DFT results

r²SCAN gives Rh5B4 (P63/mmc) a unit-cell edge length a of 3.321 angstrom, a lattice parameter c of 20.32 angstrom, a calculated density of 9.543 g/cm3, a mean NN distance of 2.125 angstrom, a shortest center-to-vertex distance in the Rh coordination polyhedron of 2.071 angstrom and a maximum first-shell bond length around rhodium of 2.291 angstrom. When it is measured, a = 3.306, c = 20.394 Å (hexagonal) and the density is 9.6 g/cm³ (hexagonal, theoretical density).
GGA-PBE predicts that AgAl (R-3m, No. 166) has a unit-cell edge length a of 2.959 angstrom, a lattice parameter c of 26.96 angstrom, a calculated density of 6.572 g/cm3 and a mean NN distance of 2.758 angstrom. As measured, it has a = 2.975, c = 26.884 Å (diffraction).
GGA-PBEsol gives bct tin (I4/mmm, No. 139) (remark: doubtful) a unit-cell edge length a of 3.935 angstrom and a lattice parameter c of 3.377 angstrom. Experiment gives it a = 3.182, c = 5.831 Å (diffraction).
r²SCAN gives TaVO5 (P21/m) (at 5 GPa) a unit-cell edge length a of 3.863 angstrom, a b of 3.693 angstrom, a lattice parameter c of 12.32 angstrom, a calculated density of 5.895 g/cm3, a mean NN distance of 1.799 angstrom and a shortest center-to-vertex distance in the V coordination polyhedron of 1.600 angstrom.
GGA-PBE predicts that Hf2TiO6 (Immm) has a unit-cell edge length a of 3.551 angstrom, a b of 4.999 angstrom, a lattice parameter c of 10.56 angstrom, a calculated density of 8.871 g/cm3 and a mean NN distance of 2.135 angstrom.
GGA-PBE predicts that ordered BiIn0.5Ga0.5O3 (P-6m2, No. 187) has a unit-cell edge length a of 3.715 angstrom, a lattice parameter c of 12.44 angstrom, a calculated density of 7.804 g/cm3 and a mean NN distance of 2.116 angstrom.
PBE+D3(BJ) predicts that tetragonal silicon disulfide (I-42d, No. 122) has a unit-cell edge length a of 5.383 angstrom, a lattice parameter c of 8.790 angstrom, a calculated density of 2.405 g/cm3, a mean NN distance of 2.146 angstrom and a minimum distance from Si to any other atom of 2.146 angstrom. Experimentally, it has a = 5.42, c = 8.718 Å (diffraction). Experimentally, SiS2 (Ibam) has a density of 2020 kg/m³, or 2.02 g/cm³ (298 K).
GGA-PBE predicts that IrNi3Si4 (Pm, No. 6) ((100)-plane biaxial strain: -1%) has a unit-cell edge length a of 5.315 angstrom, a b of 3.327 angstrom, a lattice parameter c of 5.775 angstrom, a calculated density of 7.816 g/cm3, a mean NN distance of 2.318 angstrom and a shortest center-to-vertex distance in the Ir coordination polyhedron of 2.361 angstrom.
GGA-PBE predicts that lithium fluoride has a unit-cell edge length a of 4.059 angstrom, a calculated density of 2.576 g/cm3, a mean NN distance of 2.030 angstrom, a shortest center-to-vertex distance in the F coordination polyhedron of 2.030 angstrom and a maximum first-shell bond length around fluorine of 2.030 angstrom. Experimentally, it has a = 4.03 Å (298 K, x-ray diffraction) and a density of 2.638 g/cm³ (NaCl structure).
GGA-PBEsol gives Pt5TlSi (P4/mmm, No. 123) ((001)-plane biaxial strain: +2.25%) a unit-cell edge length a of 4.048 angstrom, a lattice parameter c of 6.976 angstrom, a calculated density of 17.55 g/cm3, a mean NN distance of 2.580 angstrom, a shortest center-to-vertex distance in the Si coordination polyhedron of 2.467 angstrom and a maximum first-shell bond length around silicon of 2.467 angstrom.
GGA-PBEsol gives Na3Cu2 (P4/mmm) (at 2 GPa) a unit-cell edge length a of 3.585 angstrom, a lattice parameter c of 15.74 angstrom, a calculated density of 3.220 g/cm3, a mean NN distance of 2.749 angstrom and a mean distance between the Cu site and its first-shell neighbors of 2.848 angstrom.
GGA-PBE gives ordered Ta0.5Nb0.5As0.5P0.5 (Imm2, No. 44) ((001)-plane biaxial strain: +2.4%) a unit-cell edge length a of 3.471 angstrom, a b of 3.499 angstrom, a lattice parameter c of 11.36 angstrom, a calculated density of 9.140 g/cm3, a mean NN distance of 2.586 angstrom and a shortest center-to-vertex distance in the Ta coordination polyhedron of 2.547 angstrom.
GGA-PBEsol gives ordered ZnS0.2Se0.4Te0.4 (R3m, No. 160) a unit-cell edge length a of 4.074 angstrom, a lattice parameter c of 49.81 angstrom, a calculated density of 5.372 g/cm3 and a mean NN distance of 2.454 angstrom.
GGA-PBE predicts that Mg14AlSb (P-6m2, No. 187) (remark: doubtful: the k-mesh, or the interpolation on it, may be too coarse) has a unit-cell edge length a of 6.398 angstrom, a lattice parameter c of 10.14 angstrom and a mean NN distance of 3.109 angstrom.
GGA-PBEsol gives TiNbMo2N4 (Cm, No. 8) a unit-cell edge length a of 10.30 angstrom, a b of 2.946 angstrom, a lattice parameter c of 5.372 angstrom, a calculated density of 8.125 g/cm3, a mean NN distance of 2.080 angstrom and a conventional unit cell angle β of 102.9 °.
GGA-PBEsol gives Ti2HfCN2 (I4/mmm, No. 139) a unit-cell edge length a of 3.103 angstrom, a lattice parameter c of 12.91 angstrom, a calculated density of 8.397 g/cm3 and a mean NN distance of 2.107 angstrom.